compound, space group, case, functional, remark, result, experiment
Cr2B, Fddd, +3% uniaxial strain along [100], r²SCAN, "doubtful: the average over energy may be far from the value at the Fermi level itself, and can even change the other way", density of states within about 0.4 eV of the Fermi energy 0.763 states/eV per atom, -
NbVReMoB₄, No. 38, -, r²SCAN, -, density of states within about 0.4 eV of the Fermi energy 0.411 states/eV per atom, -
Sr2YO3, P-3m1, P3m1 order with 17% unlike pairs, r²SCAN, -, "density of states within about 0.4 eV of the Fermi energy 0.188 states/eV per atom; E − E(P3̄m1 order, 33% unlike pairs) 10.27 meV atom⁻¹", -
Sc3RhGaAl2SnGe, Pm, -, rev-vdW-DF2, -, density of states within about 0.4 eV of the Fermi energy 0.365 states/eV per atom, -
Nb₂Pt₂S₆TeSe, No. 8, -, GFN1-xTB (tight binding), -, density of states within about 0.4 eV of the Fermi energy 0.611 states/eV per atom, -
TaV3B4, Cm, Cm order, GGA-PBEsol, -, density of states within about 0.4 eV of the Fermi energy 0.320 states/eV per atom, -
molybdenum vanadium sulfide (Mo₃VS₈), No. 194, -, HSE12s, -, density of states within about 0.4 eV of the Fermi energy 0.256 states/eV per atom, -
vanadium chromium carbide (VCrC), No. 162, -, mBEEF, -, density of states within about 0.4 eV of the Fermi energy 0.669 states/eV per atom, -
Pt3In2, P63/mmc, +3.6% shear strain between [0001] and [11-20], GGA-PBEsol, -, density of states within about 0.4 eV of the Fermi energy 0.217 states/eV per atom; E_strained − E_unstrained 3.327 meV atom⁻¹; shear stress component 1.594 GPa, -
CoCu11, C2/m, +4.5% biaxial strain in the (010) plane, HSE, -, density of states within about 0.4 eV of the Fermi energy 0.242 states/eV per atom; spin polarization near the Fermi level -4.54 %; largest atomic spin magnetic moment 2.012 μB, -
AlB2-type CrB₂, -, uniaxial strain ε = +1% along [0001], GGA-PBEsol, -, density of states within about 0.4 eV of the Fermi energy 0.694 states/eV per atom; largest atomic spin magnetic moment 1.153 μB; E_strained − E_unstrained 0.738 meV atom⁻¹; axial stress under uniaxial loading (tensile positive) 3.401 GPa, "unstrained CrB2 (hexagonal C32 (AlB2-type), P6/mmm): ordered moment = 0.5 μB (single crystal, for Cr, neutron scattering)"
vanadium iron arsenide (VFeAs₂), No. 26, parallel spin configuration, GGA-PBEsol, -, density of states within about 0.4 eV of the Fermi energy 0.865 states/eV per atom; spin polarization near the Fermi level -14.75 %; largest atomic spin magnetic moment 1.153 μB, -
Mg-Y-Zn-Cd compound MgY₂Zn₂Cd₂, No. 2, -, SG4, -, density of states within about 0.4 eV of the Fermi energy 0.600 states/eV per atom, -
Ir3WO8, Immm, -, HSE, -, density of states within about 0.4 eV of the Fermi energy 0.102 states/eV per atom; spin polarization near the Fermi level -21.97 %; largest atomic spin magnetic moment 0.330 μB, -
V-Mn-Co-Ga compound VMnCo₄Ga₂, No. 166, "R3̄m site ordering, fraction of unlike pairs = 50%", GGA-PBEsol, -, "density of states within about 0.4 eV of the Fermi energy 0.693 states/eV per atom; spin polarization near the Fermi level 33.43 %; largest atomic spin magnetic moment 2.837 μB; E − E(R3̄m order, 100% unlike pairs) 50.44 meV atom⁻¹", -
W₂Re₂S₅Te₃, No. 156, (0001) in-plane biaxial strain of -2%, r2SCAN+D3(BJ), -, "density of states within about 0.4 eV of the Fermi energy 0.312 states/eV per atom; E_strained − E_unstrained 11.45 meV atom⁻¹; average in-plane normal stress (+ tensile, − compressive) -4.862 GPa", -